Computed values

## Ba2FeNbO6 (P4/mmm), +3.6% uniaxial strain along [001]
AM05+U results
remark: not the ground state
calculated band gap: 0.00 eV

## Sn2Ge5Si (Aem2)
PBEsol results
calculated band gap: 0.00 eV

## Fe2Pd (I4/mmm)
r2SCAN results
calculated band gap: 0.00 eV

## ordered Rb0.5Li0.5F (C2/c), -1% uniaxial strain along [100]
HSE06@PBE results
calculated band gap: 8.67 eV

## Si2N2O (Cmc21)
HSE06@PBE results
calculated band gap: 6.50 eV

## ordered Sr0.5Ca0.5F2 (P4/mmm)
HSE06@PBE results
calculated band gap: 8.88 eV

## ordered Sc0.5In0.25Al0.25N (I-4m2), +1.6% biaxial strain in the (100) plane
PBEsol results
calculated band gap: 1.37 eV

## rock-salt GdN
HSE06 results
calculated band gap: 0.00 eV
measured: GdN (Fm-3m): band gap = 0.95 eV (film, 95 nm, optical absorption)

## K2HF (P4/mmm), +2% biaxial strain in the (110) plane
HSE06 results
calculated band gap: 5.11 eV

## ordered Ga0.25Al0.75P0.5As0.5 (Pm), +1% biaxial strain in the (001) plane
HSE06 results
calculated band gap: 2.19 eV

## VWC2 (R-3m)
PBEsol results
calculated band gap: 0.00 eV

## Pb2CGe (Pmn21)
LDA results
calculated band gap: 0.00 eV

## CaCO3 (Pnma), +0.8% biaxial strain in the (001) plane
PBEsol results
calculated band gap: 4.78 eV

## Co5Pd3Pb2Ge2 (Pmm2), at 4.5 GPa
r2SCAN+rVV10 results
calculated band gap: 0.00 eV

## In2PBr (P-6m2)
HSE06@PBE results
calculated band gap: 1.05 eV

## CsKMgTe2 (P-4m2)
PBE0@PBE results
calculated band gap: 2.80 eV

## Na2MoO4 (Fd-3m), -1% biaxial strain in the (001) plane
HSE06@PBE results
calculated band gap: 6.34 eV
measured: unstrained Na2MoO4 (Fd-3m): optical gap = 4.57 eV (absorption edge from [F(R)hv]^2 plot, UV-Vis diffuse reflectance)

## ordered In0.5Al0.5N (P3m1), +1% uniaxial strain along [0001]
PBEsol results
calculated band gap: 0.85 eV
measured: In0.5Al0.5N (alloy, wurtzite, P63mc): optical gap = 2.56 eV (film, sputtered on sapphire, degenerate n-type 10^20-10^21 cm-3, Burstein-Moss shifted)

## Ru4Co3 (R3), at 10 GPa
PBEsol results
calculated band gap: 0.00 eV

## α-SnO, +0.8% biaxial strain in the (001) plane
PBE+D2 results
remark: doubtful: the gap is so narrow that the bands may be crossed or inverted
calculated band gap: 0.08 eV
measured: unstrained SnO (P4/nmm): band gap = 0.7 eV (indirect, optical absorption)

## HfSSe (C2/m), +1.5% shear strain between [010] and [001]
GW (G0W0@PBE) results
calculated band gap: 1.10 eV

## LiBaScTeO6 (F-43m)
HSE03 results
calculated band gap: 2.57 eV

## WMoS2Se2 (P-6m2), +1% uniaxial strain along [1-100]
r2SCAN+D3(BJ) results
calculated band gap: 0.49 eV
measured: WMoS2Se2 (alloy, P63/mmc): optical gap = 1.74 eV (nanostructure, UV-Vis absorbance)

## Al3As2PO12 (C2)
PBE0@PBE results
calculated band gap: 6.82 eV

## Ni2Pd (P-6m2)
PBE results
calculated band gap: 0.00 eV

## γ-Ge3N4 (Fd-3m)
HSE06@PBE results
calculated band gap: 3.10 eV

## Sr2Zr2O3Se3 (Pmmm)
PBE0@PBE results
calculated band gap: 2.55 eV

## Au5Bi (R32), +1.6% uniaxial strain along [1-100]
PBE results
calculated band gap: 0.00 eV

## HfTa3Cr2C6 (C2), spins alternating (001) planes
PBE results
calculated band gap: 0.00 eV

## ordered Sc0.5In0.5N (P4/mmm)
r2SCAN results
calculated band gap: 0.98 eV

## InAlO3 (Cm), +2% biaxial strain in the (010) plane
PBE0@PBE results
calculated band gap: 3.90 eV

## ordered ZnS0.5Se0.5 (P3m1)
LDA results
calculated band gap: 1.30 eV